Simulation summary

DFT-r2SCAN predicts that a film, in (100) orientation, of TiIrAu (approximately 13 Å thick, indexed in the unit cell of the ordered structure) has a density of states within about 0.2 eV of the Fermi energy of 0.755 states/eV per atom.
DFT-PBEsol predicts that ScTi$_{4}$In$_{5}$ [P4/mmm] has a single-crystal elastic constant C44 of 84.41 GPa, a ν (Hill average) of 0.258, a longitudinal acoustic velocity (polycrystalline average) of 5.034 km/s, a polycrystalline shear wave velocity of 2.875 km/s and a Debye temperature Θ$_{D}$ from the average sound velocity of 356.6 K.
GW (G0W0@r2SCAN) predicts that the (11-20) facet of LiSnBr$_{3}$ [R3c] (7.2 Å slab) has a calculated smallest direct gap of 5.396 eV.
DFT-PBEsol gives Sr6HfO8 [Fm-3m] a bulk modulus of 94 GPa.
GAM predicts that an isolated sheet of CoTeI [Pmmn] (3-layer slab) has a workfunction of 5.05 eV.
PET-OMat-S (machine-learned potential) gives Ru4FeGa5 [P4/mmm] an E$_{form}$ of -0.21 eV atom⁻¹.
DFT-r2SCAN gives a S-on-P substitution (site 4 of 6) in Ga$_{7}$P$_{6}$As [Cm] (1 out of 12) an a-axis lattice constant of 12.82 Å, a lattice parameter b of 3.917 Å, a lattice parameter c of 11.60 Å, a ⟨d$_{NN}$⟩ (dopant site, 4-fold coordination) of 2.447 Å and a volume change per atom of 0.654 %.
SOGGA predicts that a neutral S vacancy (site 4 of 4) in CdZnSSe [Pm] (32-atom cell) has a calculated widest band gap in the vicinity of the Fermi level of 0.994 eV and a calculated highest occupied to lowest unoccupied eigenvalue gap of 0.994 eV. When Cd0.5Zn0.5S0.5Se0.5 (wurtzite, P63mc) is measured, the band gap is 2.43 eV (film, 300 K, optical transmission).
DFT-r2SCAN gives CsKZn$_{2}$As$_{2}$ [P-3m1] a mean atomic volume of 28.5 Å3/atom.
PET-OMAD-S (machine-learned potential) gives BaGaSnSb$_{3}$ [P2$_{1}$/m] (remark: doubtful: it relaxed to a cell whose proportions differ from the given one's by over 8%) a frequency of the lowest Γ-point optical mode (negative values denote imaginary frequencies) of 31.03 cm⁻¹.
DFT-PBEsol predicts that the (010) facet of ordered WGe$_{0.5}$Si$_{1.5}$ [P2$_{1}$/m] (9.1 Å slab) has an E$_{surf}$ of 2.36 J/m².
rVV10 gives a neutral Zr vacancy (next to 3 S and 3 Se) in Zr$_{2}$Sn$_{3}$S$_{5}$Se$_{5}$ [P3m1] (45 atoms per supercell, pure elements as reference) an E$_{f}$ of 6.36 eV.
TM predicts that Pb substituting for Si in Y2RuFeSi2 [P-4m2] (1 in 8) (remark: doubtful: it includes the strain energy of another functional's geometry) has a substitution energy of 2.22 eV.
DFT-PBEsol predicts that the (100) facet of ordered Mg$_{0.4}$Cd$_{0.6}$Te [C2] (10.2 Å slab) has an electron affinity of 4.04 eV.
DFT-HSE06 gives LaPtGa$_{2}$ [Cmcm] (remark: doubtful: it includes the strain energy of another functional's geometry) an E$_{form}$ of -1.05 eV atom⁻¹.
DFT-r2SCAN predicts that the (11-20) facet of RuCoNi$_{2}$ [P-6m2] (5.1 Å slab) (remark: doubtful) has a workfunction of 4.36 eV.